First-principles data

Crystal, Space group, Case, Method, Remark, Volume [Å³ per atom], observed
orthorhombic Ag2HgSnS2Se2, Fmm2, +2.4% biaxial strain in the (001) plane, rVV10, -, 27.8, -
monoclinic PtS2, C2/m, -, rev-vdW-DF2, -, 19.3, PtS2 (P-3m1): volume 18.26 Å³/atom (diffraction)
hexagonal Cu6AlGe, P-6m2, -, DFT-PBEsol, -, 12.1, -
triclinic Pb3Sn3Se4S2, P1, -, rVV10, -, 29.4, -
rhombohedral HfSn2O6, R-3, at 2 GPa, HSE06+D3(BJ), -, 12.7, -
monoclinic Tl2SnPbS3, Cm, -, DFT (LDA), -, 25.3, -
ZrTiO4, Pmc21, -, DFT-HSE06, -, 18.5, -
monoclinic TaW2Ti, C2/m, -, EAM (force field), -, 16.7, -
trigonal Mn2SnNi9, P-3m1, -, DFT-r2SCAN, -, 11.7, -
WMo2S5Te, P3m1, -0.5% biaxial strain in the (0001) plane, rVV10, -, 19.5, -
tetragonal Mn2B, I4/mcm, +1% biaxial strain in the (100) plane, DFT-PBEsol, -, 8.6, unstrained Mn2B (I4/mcm): volume 9.29 Å³/atom (diffraction)
monoclinic WAs2, C2/m, +1% uniaxial strain along [010], DFT-r2SCAN, -, 17.1, -
NiWO4, P2/c, -, DFT-HSE06, not the ground state, 10.7, volume 10.65 Å³/atom (diffraction)
tetragonal Nb4Si3GeSe4, I-42m, -, optB88-vdW, -, 19.3, -
Cu2CdPbS2Se2, C2, -, DFT-PBEsol, -, 23.1, -
rhombohedral Pb4SSe2Te, R3m, -, mBEEF, -, 29.9, -
tetragonal YPd2Ge2, I4/mmm, -, DFT-PBEsol, -, 17.8, -
trigonal Zn2Ga, P-3m1, -, rSCAN, -, 15.4, -
rhombohedral Cd4MgSeTe4, R3m, -, DFT-PBEsol, -, 32.7, -
cubic MgHf2Ir, Fm-3m, -, r2SCAN+SOC, -, 18.5, -
hexagonal GaS, P63/mmc, -, rev-vdW-DF2, -, 18.4, -
P4Se4Br3Cl, Cm, -, PET-MAD-S 1.6+D3(BJ) (machine-learned potential), -, 25.3, -
hexagonal Hf3NbN4, P-6m2, -, DFT (LDA), -, 10.9, -
Hg5Se2Te3, R3m, -, DFT (LDA), -, 31.6, -